First-principles data

When Ta substituting for Mo (site 2 of 2) in CaCdMo2O8 in I-4 (1 in 4) is calculated with HSE06, the theoretical maximum bandgap in the neighbourhood of the Fermi energy is 3.494 eV, the theoretical HOMO-LUMO energy gap ΔE_HL is 0.000 eV, the total spin magnetic moment of the cell is 1 Bohr magnetons and the maximum site-projected spin moment is 0.167 Bohr magnetons.
We ran AM05 on ordered Hf₀.₇₅Zr₀.₂₅O₂ in I-42m, No. 121 and found that its theoretical maximum bandgap in the neighbourhood of the Fermi energy is 4.461 eV and its theoretical HOMO-LUMO energy gap ΔE_HL is 4.461 eV.
As measured, BP (F-43m) has a band gap of 2.0 eV (298 K). We ran HSEsol on zincblende BP in F-43m, No. 216 and found that its theoretical maximum bandgap in the neighbourhood of the Fermi energy is 1.910 eV and its theoretical HOMO-LUMO energy gap ΔE_HL is 1.910 eV.
Experimentally, undoped La2O3 (P-3m1) has a band gap of 5.5 eV. When Vac_La (q = 0) in La₂O₃ in C2/m, No. 12 (-2.4% biaxial strain in the (10-10) plane, 30-atom supercell) is calculated with PBEsol, the theoretical maximum bandgap in the neighbourhood of the Fermi energy is 3.656 eV and the theoretical HOMO-LUMO energy gap ΔE_HL is 0.000 eV.
Experiment gives Ga0.2Al0.8Sb (alloy, F-43m) a band gap of 1.49 eV (300 K, cast ingot, p-type 8.6e17 to 2.8e18 cm-3, optical). When Vac_Sb (q = 0) (next to 3 Al and 1 Ga) in ordered Ga₀.₂Al₀.₈Sb in Cm, No. 8 (supercell size: 50 atoms) is calculated with r2SCAN, the theoretical maximum bandgap in the neighbourhood of the Fermi energy is 0.242 eV and the theoretical HOMO-LUMO energy gap ΔE_HL is 0.000 eV.
We ran HSE06@PBE on ordered In₀.₅GaAl₀.₅O₃ in Cm, No. 8 and found that its theoretical maximum bandgap in the neighbourhood of the Fermi energy is 3.524 eV and its theoretical HOMO-LUMO energy gap ΔE_HL is 3.524 eV.
In experiments on undoped CdS (hexagonal, P63mc), the band gap is 2.53 eV. When Br_S in wurtzite CdS in P6₃mc, No. 186 (25% Br substitution) is calculated with HSE06, the theoretical maximum bandgap in the neighbourhood of the Fermi energy is 0.843 eV and the theoretical HOMO-LUMO energy gap ΔE_HL is 0.000 eV.
We ran PBEsol on Sb_Zn (4-fold site) in Zn₂Sn₃O₈ in P6₃mc, No. 186 (sublattice concentration 1/4) and found that its theoretical maximum bandgap in the neighbourhood of the Fermi energy is 0.420 eV and its theoretical HOMO-LUMO energy gap ΔE_HL is 0.000 eV.
Experiment gives GaAlO3 (alloy, R-3c) a band gap of 6.45 eV (film, XPS energy-loss onset). We ran LDA on GaAlO₃ in R3, No. 146 and found that its theoretical maximum bandgap in the neighbourhood of the Fermi energy is 3.858 eV and its theoretical HOMO-LUMO energy gap ΔE_HL is 3.858 eV.
Measurements on undoped ZnTe (cubic, F-43m) find a band gap of 2.2 eV (298 K). When Se_Te in zincblende ZnTe (sublattice concentration 1/16) is calculated with HSE06@PBE, the theoretical maximum bandgap in the neighbourhood of the Fermi energy is 2.117 eV and the theoretical HOMO-LUMO energy gap ΔE_HL is 2.117 eV.
In experiments on undoped BaZrO3 (cubic perovskite, Pm-3m), the band gap is 5.3 eV. We ran optB88-vdW on a neutral Zr vacancy in BaZrO3 in I4/mcm (30-atom cell) and found that its theoretical maximum bandgap in the neighbourhood of the Fermi energy is 2.835 eV and its theoretical HOMO-LUMO energy gap ΔE_HL is 0.000 eV.
When Cd4Hg2S5Te in P1 is calculated with HSE06, the theoretical maximum bandgap in the neighbourhood of the Fermi energy is 0.713 eV and the theoretical HOMO-LUMO energy gap ΔE_HL is 0.713 eV.